| formula | space group | system | functional | remark | result | observed |
|---|---|---|---|---|---|---|
| BaAsS3 | #14 | - | r2SCAN+rVV10 | - | calculated energy gap 1.89 eV | - |
| KCs3H4 | #217 | - | r2SCAN+rVV10 | - | average volume per atom 25.4 Å³ per atom | - |
| AlMg3P3 | #14 | - | DFT-r2SCAN | - | average volume per atom 21.6 Å³ per atom | - |
| InP, doped with 10^18.4 cm⁻³ Mg, grown at 735 °C with anion share 1 | - | - | Our DFT code (r2SCAN) | - | log₁₀ of the free-hole density nh in cm⁻³ 18.31; common logarithm of the compensating charge per cubic centimetre 14.75; chemical-potential supersaturation 0.353 eV | - |
| YBa3B3N6 | #166 | - | DFT-PBE | - | calculated direct gap Eg^dir 1.85 eV | - |
| BiNaO3 | #63 | - | DFT-HSE06 | - | calculated energy gap 1.85 eV | BiNaO3 (R-3): band gap = 2.6 eV |
| ArTl2BaO2 | #166 | - | DFT-HSE06 | - | calculated energy gap 2.91 eV | - |
| K3Na2AlO4 | P1 | - | r2SCAN+U ΔSCF, scaled to measurement | - | estimated position of the lowest-energy 4f–5d absorption of divalent europium 1.54 eV | - |
| Sn2Sr3O7 | #139 | - | DFT-r2SCAN | - | D_calc 5.96 g cm⁻³; ΔE vs. competing phases 14 meV atom⁻¹; cohesion energy 5.21 eV atom⁻¹ | - |
| TiMgNd2O6 | #11 | - | DFT-HSE06 | 4f levels left out | calculated direct gap Eg^dir 4.66 eV | - |
| BP with 40% BAs, doped with 10^16.8 cm⁻³ Ge, grown at 900 °C with anion share 0 and 10^−3 bar of hydrogen, annealed at 575 °C | - | - | VASP (PBEsol with hybrid band edges) | - | log₁₀ of the free-hole density nh in cm⁻³ 16.73; log10 of the solubility limit in cm⁻³ 17.61; chemical-potential supersaturation -0.289 eV | - |
| α-quartz SiO2 | - | - | r2SCAN+rVV10 | - | D_calc 2.71 g cm⁻³; ΔE vs. competing phases -418 meV atom⁻¹; cohesion energy 6.56 eV atom⁻¹ | density = 2.65 g/cm³ (α-quartz (low quartz)), cohesive energy = 1851 kJ/mol, or 6.395 eV per atom (quartz, 0 K) |
| HF with added CF₃CO₂H (3000 Pa, 185 °C) | - | - | B3LYP-D3(BJ) | the pressure is the additive's, beside 1,000 Pa of HF | saddle point energy for additive-assisted oxide etching 0.26 eV | - |
| Pd2SmP2 | #139 | - | DFT-r2SCAN | - | D_calc 8.40 g cm⁻³; ΔE vs. competing phases 28 meV atom⁻¹; Fermi-level density of states 0.25 per eV per atom | - |
| ZnCs2O2 | #139 | - | a learned potential, which relaxed it where DFT didn't | - | V (MLIP-relaxed) 26.16 Å³ per atom; formation energy from geometry optimization with a machine learning interatomic potential alone -1.459 eV atom⁻¹; energy relative to competing phases after MLIP-only relaxation 62 meV atom⁻¹ | - |
| surface of H2N–Si–Si(O)–OH dimers at a strain of +2% | - | - | DFT-PBE | - | E_strain + E_steric 0.67 eV per dimer; ionization energy 4.31 eV | - |
| MnWB | #62 | - | DFT-r2SCAN | - | E_form -0.35 eV atom⁻¹ | - |
| CsFeC3N3(110) slab | #225 | no spin | r2SCAN+rVV10 | - | surface energy 1.07 J/m² | - |
| Zr-doped Cu (0.14% Zr, grain size d = 120 nm, Σ5(310) GBs) | - | - | PBE activation and segregation energies in a Korhonen-type stress, solute and void model | - | common logarithm of the failure time tf in hours 6.39 | - |
| InZnCu3Mg | #160 | - | DFT-r2SCAN | - | average volume per atom 14.5 Å³ per atom | - |
| orthorhombic MgGeN2 | - | - | DFT-r2SCAN | - | average volume per atom 11.8 Å³ per atom | - |
| LiZn2AlSe4 | I-4 | - | DFT-r2SCAN | - | electronic contribution to the dielectric constant from r2SCAN 5.46 | - |
| Y2O5Se | #36 | - | r2SCAN+rVV10 | - | E_form -2.83 eV atom⁻¹ | - |
| AgNi2Mg3La3 | #189 | - | DFT-r2SCAN | - | E_form -0.23 eV atom⁻¹ | - |